First-principles data

formula	symmetry	theory	volume [Å³ per atom]	experimental value
ordered MgS₀.₂Te₀.₈	#119	HSE06	31.2	-
Ba₂FeO₂F₂	#139	r2SCAN	16.3	-
intermetallic TaAg₈	#139	PBEsol	16.7	-
intermetallic Mo₂Ru₄CuAl	#166	PBEsol	13.7	-
Bi₂Si₂O₇	#12	r2SCAN	13.9	-
intermetallic Sc₄PtPd₂Zn	#12	r2SCAN	18.0	-
intermetallic Hf₂ZrCu₅	#139	PBEsol	15.1	-
ordered Al₀.₇₅Ga₀.₂₅Sb₀.₅As₀.₅	#35	PET-MAD-S 1.6 (machine-learned potential)	26.0	-
B2 BeCu	-	PET-OMAD-S (machine-learned potential)	9.5	volume = 9.82 Å³/atom (diffraction)
Co5Pt6Ni	Immm	PBEsol	12.9	-
GaAl₂N₃ (gallium aluminum nitride)	#119	r2SCAN+D3(BJ)	10.6	-
ordered YSb₂O₄Br₀.₅Cl₀.₅	#139	SevenNet-0 (machine-learned potential)	16.4	-